Simulation summary

r2SCAN meta-GGA predicts that BaAgIn2Ge (I4mm) has a field gradient Vzz (Ba) of 4.91 ×10²¹ V/m², a field gradient's asymmetry (Ba) of 0.00, a quadrupole coupling size (Ba) of 28.0 MHz, a highest NQR line (Ba) of 14.0 MHz, a field gradient Vzz (Ag) of -5.01 ×10²¹ V/m² and a field gradient's asymmetry (Ag) of 0.00.
r2SCAN meta-GGA gives cubic TiTaNbPd (F-43m, #216) a states at the Fermi level per eV per atom of its element (Ti 3d) of 0.49, a states at the Fermi level per eV per atom of its element (Ta 5d) of 0.42, a states at the Fermi level per eV per atom of its element (Nb 4d) of 0.37 and a states at the Fermi level per eV per atom of its element (Pd 4d) of 0.28.
r2SCAN meta-GGA predicts that cubic SrPd₄Bi (F-43m, #216) has an electrons per atom (filled shells, Pd 4d) of 9.4, a band centre from the Fermi level (filled shells, Pd 4d) of -2.67 eV, an electrons per atom (filled shells, Bi 6s) of 1.9, a band centre from the Fermi level (filled shells, Bi 6s) of -11.16 eV, an electrons per atom (filled shells, Bi 6p) of 3.3 and a band centre from the Fermi level (filled shells, Bi 6p) of -3.42 eV.
r²SCAN+U+rVV10 gives tetragonal vanadium tetrafluoride (VF₄) (I4/mmm, #139) a net moment of 0.00 μB/atom.
r2SCAN meta-GGA predicts that Eu(TeO3)Cl (Pnma) has a volume of 20.4 Å³/atom.
r2SCAN meta-GGA predicts that tetragonal Na₂Ti₂Sb₂O (I4/mmm, #139) has a mean Bader charge (Na) of 0.82 e, a mean Bader charge (Ti) of 1.43 e, a mean Bader charge (Sb) of -1.55 e and a mean Bader charge (O) of -1.42 e.
r²SCAN+rVV10 gives Ba2PtP2 (C2/m) a states at Fermi level with spin-orbit coupling of 0.41 per eV per atom.
r²SCAN shifted to the HSE06 gap predicts that K2RaF4 (I41/amd) has a refractive index at long wavelengths of 1.46, an electronic permittivity of 2.12, a refractive index at 589 nm of 1.46, a birefringence at long wavelengths of 0.003, a birefringence at 589 nm of 0.003 and a Abbe number of 92.
HSE06 hybrid DFT predicts that orthorhombic Cu₂Sc₂O₅ (Pna2₁, #33) has a sizes of the largest moments within atomic spheres (Cu) of 0.72 μB and a sizes of the largest moments within atomic spheres (O) of 0.15 μB.
r2SCAN meta-GGA predicts that monoclinic CaAgZn₁₁ (C2/m, #12) has a colour CIELAB (L*) of 88, a colour CIELAB (a*) of 0.00, a colour CIELAB (b*) of 0.00 and a colour CIELAB (C*) of 0.00.
r2SCAN meta-GGA predicts that Zr4GaN2 (Cmcm) has an elastic constant (C44) of 94.9 GPa, an elastic constant (C55) of 118 GPa and an elastic constant (C66) of 141 GPa.
r2SCAN meta-GGA predicts that cubic InMo₄S₈ (F-43m, #216) has a mean Bader basin volume (In) of 17.7 Å³, a mean Bader basin volume (Mo) of 13.1 Å³ and a mean Bader basin volume (S) of 21.9 Å³.
r2SCAN meta-GGA gives cubic ScNi₄Sn (F-43m, #216) a volume of 13.3 Å³/atom. When it is measured, the volume is 13.67 Å³/atom (diffraction).
r2SCAN meta-GGA predicts that tetragonal Ca₃Ag₂Zn (P4/mmm, #123) has a bulk modulus of 39 GPa.
r²SCAN shifted to the HSE06 gap + spin-orbit coupling predicts that monoclinic C₂H₈BiGeNS₄ (P2₁, #4) has a refractive index at 589 nm (nearly perpendicular to the ab plane) of 2.50, a refractive index at 589 nm (along b) of 2.65 and a refractive index at 589 nm (at 7° from a) of 2.68.
r²SCAN+rVV10 gives tetragonal Ba₂CaTe₂ (P4/mbm, #127) a reflectance (450 nm) of 20 %, a reflectance (550 nm) of 17 %, a reflectance (633 nm) of 25 % and a reflectance (650 nm) of 26 %.
r2SCAN meta-GGA predicts that orthorhombic Ca₂CoRh₂ (Immm, #71) has a resistivity times mean free path along worst axis of 109 ×10⁻¹⁶ Ω m².
HSE06 hybrid DFT gives rhombohedral CsIn₂NpBr₆ (R3, #146) a calculated band gap of 3.48 eV.
r2SCAN meta-GGA predicts that monoclinic Cu₃Ag₂Zn₄ (C2/m, #12) has a bulk modulus of 122 GPa.
r2SCAN meta-GGA gives trigonal Sc₃Pt₂Zn (P-3m1, #164) a states at Fermi level with spin-orbit coupling of 0.58 per eV per atom and a cohesive energy with spin-orbit coupling of 5.00 eV/atom.
r²SCAN+rVV10 gives Ba5As9 (Fdd2) a mean Bader basin volume (Ba) of 28.3 Å³ and a mean Bader basin volume (As) of 31.3 Å³.
r²SCAN+rVV10 predicts that alpha-tungsten hexachloride has a mean Bader basin volume (W) of 10.8 Å³ and a mean Bader basin volume (Cl) of 27.5 Å³.
r2SCAN meta-GGA predicts that orthorhombic YMgCu₂ (Amm2, #38) has a unscreened plasma energy of free electrons of 4.92 eV, a least unscreened plasma energy over polarisations of 3.84 eV, a lowest plasmon of 12.09 eV, a plasmonic quality −ε1/ε2 at 633 nm of 0.88, a sunlight absorbed by an opaque piece of 33 % and a daylight through a 10 nm film of 33 %.
HSE06 hybrid DFT predicts that trigonal CrNiSb₂ (P-3m1, #164) has a calculated band gap of 0.00 eV.
r²SCAN+rVV10 predicts that rhombohedral Ba₈AsP₃Cl₄ (R-3m, #166) has an energy of formation of -2.00 eV/atom.
r2SCAN meta-GGA predicts that monoclinic Zn₅GaAl₆ (P2/m, #10) has a wavelength (dip in reflectance) of 650 nm and a reflectance (dip in reflectance) of 74 %.
r²SCAN+rVV10 shifted to the HSE06 gap gives rhombohedral K₃AuS₂ (R-3c, #167) a refractive index at long wavelengths of 1.91, an electronic permittivity of 3.66, a refractive index at 589 nm of 1.99, a birefringence at long wavelengths of 0.311, a birefringence at 589 nm of 0.366 and a Abbe number of 16.
r2SCAN meta-GGA predicts that rhombohedral Ba₂Pd₆SnAs (R-3m, #166) (remark: metallic, and in good metals electrons carry most of the heat) has a bulk over shear modulus of 4.06, a longitudinal sound speed of 3.76 km/s, a transverse sound speed of 1.62 km/s, a mean sound speed of 1.83 km/s, a Debye temperature of 191 K and a minimum lattice thermal conductivity of 0.48 W/(m K).
HSE06 hybrid DFT gives trigonal Sr₂LaFe₃O₉ (P-3m1, #164) a calculated least direct gap of 0.67 eV.
r2SCAN meta-GGA predicts that Ti4FeNi (F-43m) has a states at the Fermi level per eV per atom of its element (Ti 3d) of 0.56, a states at the Fermi level per eV per atom of its element (Fe 3d) of 0.37 and a states at the Fermi level per eV per atom of its element (Ni 3d) of 0.19.
r2SCAN meta-GGA predicts that hexagonal ScV₃B₈ (P6/mmm, #191) has a shear modulus of 253 GPa, a Young's modulus of 576 GPa, a Poisson ratio of 0.14, a density of 4.77 g/cm³, a hydrostatic bulk modulus of 263 GPa and a universal anisotropy index of 0.11.
r2SCAN meta-GGA gives trigonal PbZrV₂O₈ (P-3m1, #164) a distance to the next valence band of 0.06 eV.